Computed values

Ni₁₁Ge₂Te₄ (space group P4mm), +1% equibiaxial strain in (001) by rVV10 -> atomic volume 16 Å^3/atom
MgCd2NiO4 (space group P3m1) by GGA-PBEsol -> atomic volume 14 Å^3/atom
Mn₂OSe (space group R3̄m) by SevenNet-l3i5 (machine-learned potential) -> atomic volume 15 Å^3/atom
ZrHfSi₂O₈ (space group I4̄m2), -1.5% equibiaxial strain in (110) by PET-OMat-S (machine-learned potential) -> atomic volume 11 Å^3/atom
Sn₂WFe (space group P2₁) by GGA-PBE -> atomic volume 18 Å^3/atom
W₂VCN₂ (space group Cm) by PET-MAD-S 1.6 (machine-learned potential) -> atomic volume 10 Å^3/atom
Au₃Pd (space group C2/m), +2.4% equibiaxial strain in (100) by GGA-PBE -> atomic volume 18 Å^3/atom
Sr2ZrTiO6 (space group P4/mmm), at 1.5 GPa by GGA-PBE -> atomic volume 13 Å^3/atom
Mn₃CoFe₃ (space group Cm), -1% equibiaxial strain in (100) by MEAM (force field) -> atomic volume 12 Å^3/atom
InTe (space group I4/mcm), +3% equibiaxial strain in (001) by GGA-PBE -> atomic volume 35 Å^3/atom; vs lab value: unstrained InTe (Fm-3m): volume = 29.22 Å³/atom (diffraction)
ordered Ta₀.₅Nb₀.₅Ru (space group P4/mmm) by MACE-MPA-0 (machine-learned potential) -> atomic volume 16 Å^3/atom
ordered Hf₀.₂₅Zr₀.₇₅O₂ (space group I4̄2m), -2.4% equibiaxial strain in (001) by SevenNet-0 (machine-learned potential) -> atomic volume 11 Å^3/atom